At the PBE+D3(BJ) level, W3MoS8 in P-6m2, No. 187 (-1.5% biaxial strain in the (0001) plane) shows an average volume per atom of 16.9 A^3/atom.
At the GFN1-xTB (tight binding) level, MoWS4 in C2/m, No. 12 (-1% biaxial strain in the (100) plane) (remark: doubtful) shows an effective mass of electrons of 1.07 mₑ.
At the PBE+D3(BJ) level, Li2AuP in Cmcm (remark: doubtful: the cell is unstable against strain in DFT) shows a Hill-averaged shear modulus GH of 19.90 GPa, a modulus of elasticity (Hill average) of 52.42 GPa, a Poisson's ratio (Hill) of 0.317, a polycrystalline longitudinal elastic wave velocity vl of 3.395 km/s, an isotropic aggregate VS of 1.758 km/s and a ΘD (elastic) of 234.6 K.
According to PBE, ScGa2BP4 in Pm, No. 6 (at 8 GPa) has a mh* (harmonic average over directions) of 0.582 mₑ.
At the PBE level, wurtzite boron nitride (+3% biaxial strain in the (0001) plane, other dimensions held) shows a softest optical mode frequency at q = 0 (negative if unstable) of 469.2 1/cm and a mean electronic dielectric constant ε∞ of 4.613. In experiments on unstrained BN (phase not stated), the electronic permittivity is 4.5 (optical dielectric constant).
At the BLYP+D3(BJ) level, ferroelectric sodium nitrite (-0.8% uniaxial strain along [001]) (remark: without LO-TO splitting) shows a highest phonon wavenumber at q = 0 (without LO–TO splitting) of 1266 1/cm. Experiment gives unstrained NaNO2 (Imm2) a highest zone-centre phonon of 1327 cm⁻¹ (powder, Raman).
According to PBEsol0, GaAlAs2 in P3m1, No. 156 has a theoretical energy band gap of 2.00 eV.
At the PBE level, FeCoB2 in P21/m, No. 11 (+4.5% uniaxial strain along [001], other dimensions held) shows a D(E) averaged from about 0.2 eV below to about 0.2 eV above EF of 0.654 states/eV per atom, a degree of spin polarisation around EF of -65.88 % and a maximum local spin moment of 1.190 Bohr magnetons.